{"compound": "Pd₅In₂", "space_group": "Ibam", "method": "r2SCAN", "formation energy [eV/atom]": -0.5}
{"compound": "ScHfSb", "space_group": "P4/nmm", "method": "r²SCAN, harmonic", "lowest optical phonon at Γ (negative if imaginary) by r2SCAN [cm⁻¹]": 90, "highest phonon at Γ without the LO shift by r2SCAN [cm⁻¹]": 213, "lowest phonon among the waves that double the cell (negative if imaginary) by r2SCAN [cm⁻¹]": 33, "most imaginary phonon (negative, or 0 if there is none) by r2SCAN [cm⁻¹]": 0, "top of the phonon spectrum by r2SCAN [cm⁻¹]": 213, "mean phonon frequency by r2SCAN [cm⁻¹]": 142}
{"compound": "Mg3CdTe4", "space_group": "P-43m", "system": "temperature: 300", "method": "r²SCAN+rVV10", "lattice thermal conductivity along c at 300 K by the Boltzmann equation in r2SCAN [W/(m K)]": 6.66}
{"compound": "triclinic silver dimolybdate", "method": "r²SCAN+rVV10", "volume [Å³/atom]": 13, "experiment": "volume = 13.36 Å³/atom (diffraction)"}
{"compound": "BaAu₂P₄", "space_group": "Fddd", "method": "r2SCAN", "shear modulus [GPa]": 16, "Young's modulus [GPa]": 42}
{"compound": "HgBe₃Te₄", "space_group": "P4̄3m", "method": "r2SCAN", "volume [Å³/atom]": 26}
{"compound": "Zr₃Co₄Ge₂Si₂", "space_group": "Immm", "method": "r2SCAN", "net magnetic moment [μB/atom]": 0.0}
{"compound": "Ga₂BiSb", "space_group": "I4̄2d", "method": "r²SCAN+rVV10", "calculated band gap [eV]": 0.0}